At the GGA-PBE level, O₆Si₂SrZn (space group C2/c) shows a volume of 12 Å³/atom.
At the r²SCAN level, MnReSi (space group Pnma) shows a volume of 14 Å³/atom.
According to r2SCAN+D4, disulfur difluoride (space group C2) has a volume of 21 Å³/atom.
According to HSE06+D3, ISe₂Tl₅ (space group I4/mcm) has a volume of 31 Å³/atom.
According to r2SCAN+U, Fe₃O₆V (space group P1) has a volume of 11 Å³/atom.
At the r²SCAN level, BaF₆Te (space group R3̄m) shows a volume of 16 Å³/atom. In the lab, BaF6Te (Fdd2) shows a volume of 16.11 Å³/atom (diffraction).
At the r²SCAN level, 3R-silver gallium oxide shows a volume of 12 Å³/atom. As measured, AgGaO2 (Pna21) has a volume of 13.59 Å³/atom (293 K, diffraction).
At the r²SCAN level, AuMn₄Pd₂Ti₂ (space group I4/mmm) shows a volume of 15 Å³/atom.
According to r²SCAN, Be₂F₅K (space group P31m) has a volume of 12 Å³/atom.
At the r²SCAN level, Al₃Ta₄ (space group P6/mmm) shows a volume of 17 Å³/atom.
According to r²SCAN, CsScSe₃Sn (space group Cmcm) has a volume of 35 Å³/atom.
At the r²SCAN level, CaH₃N (space group Pmmn) shows a volume of 13 Å³/atom.
According to r²SCAN, SrPt2In3 (space group P6/mmm) has a volume of 23 Å³/atom.
At the r2SCAN+rVV10 level, CaGe₂Zn₂ (space group I4/mmm) shows a volume of 19 Å³/atom. As measured, it has a volume of 19.23 Å³/atom (diffraction).
According to r²SCAN, Cr₂GeNiO₆ (space group R3) has a volume of 10 Å³/atom.
At the GGA-PBE level, antimony(III) oxide (space group Pna2₁) shows a volume of 24 Å³/atom. Experimentally, Sb2O3 (Fd-3m) has a volume of 17.34 Å³/atom (diffraction).
According to r²SCAN, BNi₃P₂W₃ (space group P6̄) has a volume of 12 Å³/atom.
According to HSE, As₂Ca₂Zn (space group Cmc2₁) has a volume of 24 Å³/atom.
At the r2SCAN+U level, Ni2Al2O5 (space group C2/m) shows a volume of 9 Å³/atom.
According to HSE, rutile HfO2 (space group P42/mnm) has a volume of 13 Å³/atom. In the lab, HfO2 (P21/c) shows a volume of 11.53 Å³/atom (diffraction).
According to GGA-PBE, As₂ScY₂ (space group P4/mbm) has a volume of 23 Å³/atom.
According to r²SCAN, lithium hexafluoroniobate (space group C2/m) has a volume of 14 Å³/atom.
According to r²SCAN, EuOs₂Si₂ (space group I4/mmm) has a volume of 17 Å³/atom.
At the r2SCAN+D4 level, Cl₃GeH₄P (space group R3m) shows a volume of 18 Å³/atom.
According to r²SCAN, S₄TiYb₂ (space group Cmmm) has a volume of 23 Å³/atom.
At the r²SCAN level, Cl₆Cs₂Th (space group Fm3̄m) shows a volume of 35 Å³/atom. When Cl6Cs2Th (P-3m1) is measured, the volume is 33.68 Å³/atom (diffraction).
According to r²SCAN, Al₆Ca₂Na (space group P3̄m1) has a volume of 21 Å³/atom.
At the r²SCAN level, MnSiTh (space group Pnma) shows a volume of 21 Å³/atom.
According to r²SCAN, La₂NiO₆Sc (space group P2₁/c) has a volume of 12 Å³/atom.
At the r²SCAN level, CGdN₅W₃ (space group Cm) shows a volume of 13 Å³/atom.
According to GGA-PBEsol, H₈La₂Ni₅ (space group P321) has a volume of 10 Å³/atom.
According to HSE, AlInN₂ (space group I4̄2d) has a volume of 13 Å³/atom.